Task: estimate the HSE06 result for Li3VO4 (I-42m, no. 121).
Answer: calculated bandgap 5.74 eV
Experimentally, Li3VO4 (Pmn21) has an optical gap of 3.87 eV (single crystal, UV-visible transmission edge).

Q: What does r2SCAN+D4 give for S8O (P-1)?
A: The ρ_calc is 2.08 g cm⁻³ and the decomposition energy ΔEd (compound minus competing phases) is 66 meV/atom.
As measured, S8O (Pca21) has a density of 2.13 g/cm³.

Task: estimate the r2SCAN+rVV10 result for RbVOF3 (P4mm, no. 99).
Answer: total magnetic moment per atom 0.00 Bohr magnetons per atom

Task: estimate the PBE result for BiScF6 (Fm-3m).
Answer: ρ_calc 3.79 g cm⁻³ and cohesion energy 4.88 eV/atom